Compound; Symmetry; Case; Method; Remark; Result; measured
ZrTiPd2Si2; R3m; +1.6% biaxial strain in the (11-20) plane; HSE; -; "cell parameter a 4.234 Å; c-axis lattice parameter 20.96 Å; D_calc 6.342 g/cm³; average distance from each atom to its closest neighbor 2.540 Å; shortest Si–X distance (X in the first shell) 2.509 Å; longest Si bond length in the first coordination shell 3.020 Å"; -
Zr3TiS; Pm-3m; -; GGA-PBEsol; -; ΔH_f -0.4 eV per atom; -
antiperovskite Ca₃SnO; Pm3̄m, no. 221; +1.5% axial strain in the [111] direction; HSE; -; volume per atom 23 Å^3/atom; unstrained Ca3SnO (Pm-3m): volume = 22.59 Å³/atom (diffraction)
In₂AlSb₃; Fmmm, no. 69; -; HLE17; doubtful: the cells may differ in a second way, such as a distortion that only some of them made, so their differences needn't come from the stated change; N(E) within ~0.4 eV of E_F 0.566 states/eV per atom; -
RuRh₂Al₃; P3̄m1, no. 164; lattice parameters set to RuNi₂Al₃ values; mBEEF; -; N(E) within ~0.2 eV of E_F 0.170 states/eV per atom; -
XeF₄; I4/m, no. 87; -; TASK; -; direction-averaged hole mass m_h (harmonic mean) 4.616 mₑ; -
In₄NPAs₂; P3m1, no. 156; P = 4 GPa; r2SCAN+D3(BJ); -; N(E) within ~0.2 eV of E_F 0.076 states/eV per atom; -
AlB₆As₇; R3, no. 146; -; GFN1-xTB (tight binding); -; "polycrystalline transverse sound velocity 4.366 km/s; Debye temperature (elastic) 594.7 K"; -